Mo3N2Zr (#38), at 15 GPa by LDA -> density of states within about 0.2 eV of the Fermi level 0.598 states/eV per atom
MnS (R-3m), -2.4% biaxial strain in the (0001) plane by SevenNet-0 (machine-learned potential) -> volume 16 Å³/atom; vs expt.: unstrained MnS (F-43m): volume = 21.95 Å³/atom (diffraction)
GaN, on the lattice of AlN by MACE-MPA-0 (machine-learned potential) -> elastic constant C44 78.86 GPa, Poisson's ratio (Hill average) 0.318, longitudinal speed of sound in a polycrystal 7.339 km/s, transverse speed of sound in a polycrystal 3.790 km/s, elastic Debye temperature 573.7 K; vs expt.: GaN (P63mc): Poisson's ratio = 0.23 (biaxial strain, survey of literature data, x-ray lattice strain); unstrained GaN (P63mc): C44 = 105 GPa (single crystal, 300 K), longitudinal speed of sound = 7.8 km/s (from the single-crystal elastic constants), transverse speed of sound = 4.44 km/s (from the single-crystal elastic constants); unstrained GaN (wurtzite, P63mc): Debye temperature = 600 K
Al2ClGa2La3 (#8), +1.6% uniaxial strain along [010] by PBEsol -> density of states within about 0.4 eV of the Fermi level 0.436 states/eV per atom, energy relative to the unstrained cell 1.866 meV/atom, uniaxial stress, positive in tension 1.657 GPa
Ge2SSe5Sn6Te2 (#6) by PET-OMat-S (machine-learned potential) -> formation energy -0.3 eV/atom
S8Sn3Ti (#166), +2% uniaxial strain along [11-20] by HSE06 -> calculated band gap 1.2 eV
GeSiW (#107) by PBEsol -> density of states within about 0.2 eV of the Fermi level 0.177 states/eV per atom, mean Fermi velocity 4.765 10⁵ m/s
Pb2SnTiO6 (P4/mmm) by MACE-MPA-0 (machine-learned potential) (remark: without LO-TO splitting) -> highest zone-center phonon frequency 704 cm-1